DFT results

optB88-vdW run on CdI2-type hafnium(IV) selenide, +3% biaxial (0001) strain at constant perpendicular cell length finished: frequency of the lowest Γ-point optical mode (negative values denote imaginary frequencies) = 84.63 cm^-1
MACE-MPA-0 (machine-learned potential) run on Bi2TeO6 (space group No. 148) finished: frequency of the lowest Γ-point optical mode (negative values denote imaginary frequencies) = 93.56 cm^-1
GGA-PBE run on A-type lanthanum sesquioxide, +1% biaxial (0001) strain at constant perpendicular cell length finished: frequency of the lowest Γ-point optical mode (negative values denote imaginary frequencies) = 95.28 cm^-1, orientationally averaged electronic relative permittivity εr,∞ = 4.746 [measured: unstrained La2O3 (P-3m1): electronic permittivity 4 (from refractive index squared)]
GFN1-xTB (tight binding) run on WMoSSe3 (space group Cm) finished: frequency of the lowest Γ-point optical mode (negative values denote imaginary frequencies) = 91.86 cm^-1
GFN1-xTB (tight binding) run on boron nitride (space group No. 187), (0001)-plane biaxial strain: +1% finished: frequency of the lowest Γ-point optical mode (negative values denote imaginary frequencies) = 12.07 cm^-1
EAM (force field) run on Fe6CoPt (space group P4/mmm) finished: frequency of the lowest Γ-point optical mode (negative values denote imaginary frequencies) = 102.0 cm^-1
Stillinger-Weber (force field) run on WSeTe, nanosheet, isotropic in-plane strain of -0.5% finished: frequency of the lowest Γ-point optical mode (negative values denote imaginary frequencies) = 130.9 cm^-1
GGA-PBE run on cristobalite-type boron orthophosphate, uniaxial [110] strain of -0.5% finished: frequency of the lowest Γ-point optical mode (negative values denote imaginary frequencies) = 218.3 cm^-1, orientationally averaged electronic relative permittivity εr,∞ = 2.596, mean long-wavelength refractive index = 1.611 [measured: unstrained BPO4 (high-cristobalite type, I-4): refractive index 1.597 (at 589 nm, mean index); unstrained BPO4 (tetragonal I-4): electronic permittivity 2.7 (single crystal, in the basal plane, 300 K, FTIR reflectivity)]
PET-OMat-S (machine-learned potential) run on SnBi (space group I-4m2), +3.6% biaxial strain in the (100) plane finished: frequency of the lowest Γ-point optical mode (negative values denote imaginary frequencies) = 45.26 cm^-1
PET-OMat-S (machine-learned potential) run on GaAlNP (space group No. 156), uniaxially strained by +3% along [0001], zero transverse strain finished: frequency of the lowest Γ-point optical mode (negative values denote imaginary frequencies) = 128.6 cm^-1
MACE-MPA-0 (machine-learned potential) run on Y2ZrSiO7 (space group Cm) finished: frequency of the lowest Γ-point optical mode (negative values denote imaginary frequencies) = 94.00 cm^-1
PET-OMat-S (machine-learned potential) run on InGaPBi (space group No. 160) finished: frequency of the lowest Γ-point optical mode (negative values denote imaginary frequencies) = 39.22 cm^-1
r²SCAN+rVV10 run on TlI, sheet, +3% biaxial strain in its plane finished: frequency of the lowest Γ-point optical mode (negative values denote imaginary frequencies) = 19.62 cm^-1
SevenNet-l3i5 (machine-learned potential) run on Pt9Al2Ge (space group No. 164) finished: frequency of the lowest Γ-point optical mode (negative values denote imaginary frequencies) = -44.21 cm^-1
PBE+D3 run on α-tin(II) oxide, +3.6% biaxial (001) strain at constant perpendicular cell length finished: frequency of the lowest Γ-point optical mode (negative values denote imaginary frequencies) = 96.47 cm^-1
PET-OMat-S (machine-learned potential) run on tungstia (space group No. 129), (001)-plane biaxial strain: +1.5% (remark: doubtful: the result may have an error that comes from the set-up or the analysis) finished: frequency of the lowest Γ-point optical mode (negative values denote imaginary frequencies) = -125.9 cm^-1
GGA-PBEsol run on VTiCN (space group No. 123) finished: frequency of the lowest Γ-point optical mode (negative values denote imaginary frequencies) = 254.1 cm^-1
GGA-PBE run on ordered Sc0.5Ga0.5N (space group No. 166), (10-10)-plane biaxial strain: +0.5% finished: frequency of the lowest Γ-point optical mode (negative values denote imaginary frequencies) = 114.8 cm^-1, orientationally averaged electronic relative permittivity εr,∞ = 9.116, mean long-wavelength refractive index = 3.019
MACE-MPA-0 (machine-learned potential) run on Ga3PSb2 (space group No. 44), (010)-plane biaxial strain: -2.4% finished: frequency of the lowest Γ-point optical mode (negative values denote imaginary frequencies) = 58.26 cm^-1
GGA-PBE run on Ni4InGaAl2 (space group Pmmm) finished: frequency of the lowest Γ-point optical mode (negative values denote imaginary frequencies) = 86.54 cm^-1
PW91 run on CdMg2Sb2 (space group P-3m1) finished: frequency of the lowest Γ-point optical mode (negative values denote imaginary frequencies) = 61.90 cm^-1
PET-MAD-S 1.6 (machine-learned potential) run on GaBPAs (space group No. 160) finished: frequency of the lowest Γ-point optical mode (negative values denote imaginary frequencies) = 121.0 cm^-1
PET-MAD-S 1.6 (machine-learned potential) run on caesium peroxide (space group No. 71), 4 GPa finished: frequency of the lowest Γ-point optical mode (negative values denote imaginary frequencies) = 84.91 cm^-1
GGA-PBEsol run on magnesite (magnesium carbonate) (space group No. 167) finished: frequency of the lowest Γ-point optical mode (negative values denote imaginary frequencies) = 213.2 cm^-1
CHGNet 0.3.0 (machine-learned potential) run on t-zirconium(IV) oxide, (001)-plane biaxial strain: -3.6% finished: frequency of the lowest Γ-point optical mode (negative values denote imaginary frequencies) = 143.0 cm^-1
DFT-LDA run on rutile MgF2 (space group P42/mnm), -3.6% biaxial strain in the (001) plane finished: frequency of the lowest Γ-point optical mode (negative values denote imaginary frequencies) = -29.83 cm^-1, orientationally averaged electronic relative permittivity εr,∞ = 2.071, mean long-wavelength refractive index = 1.439, birefringence (ne − no) = 0.021 [measured: unstrained MgF2 (P42/mnm): refractive index 1.389 (polycrystal, at 587.6 nm), size of the birefringence 0.012 (single crystal, green light, optically positive); unstrained MgF2 (rutile, P42/mnm): electronic permittivity 1.9]
DFT-LDA run on Sb2Se2Te, nanosheet finished: frequency of the lowest Γ-point optical mode (negative values denote imaginary frequencies) = 51.04 cm^-1
GGA-PBEsol run on KBe2BO3F2 (space group No. 155), 20 GPa finished: frequency of the lowest Γ-point optical mode (negative values denote imaginary frequencies) = 195.3 cm^-1, orientationally averaged electronic relative permittivity εr,∞ = 2.735, mean long-wavelength refractive index = 1.654, birefringence (ne − no) = -0.040 [measured: KBe2BO3F2 (R32) at ambient pressure: refractive index 1.41 (at 400 nm, along c), size of the birefringence 0.0848 (single crystal, at 546 nm)]
AM05 run on Rb2PtC2 (space group P-3m1) finished: frequency of the lowest Γ-point optical mode (negative values denote imaginary frequencies) = 34.95 cm^-1
PET-OMAD-S (machine-learned potential) run on HgTi3 (space group Pm-3m) finished: frequency of the lowest Γ-point optical mode (negative values denote imaginary frequencies) = 140.7 cm^-1
PET-OMat-S (machine-learned potential) run on BiCuSeO (space group No. 129), (110)-plane biaxial strain: -1% finished: frequency of the lowest Γ-point optical mode (negative values denote imaginary frequencies) = 45.32 cm^-1
GGA-PBE run on B20 cobalt monogermanide, 10 GPa finished: frequency of the lowest Γ-point optical mode (negative values denote imaginary frequencies) = 147.3 cm^-1